First-principles data

When fluorite cadmium fluoride (P = 10 GPa) is calculated with GGA-PBEsol, the volume is 12.1 Å³/atom. When CdF2 (Fm-3m) at ambient pressure is measured, the volume is 13.03 Å³/atom (diffraction).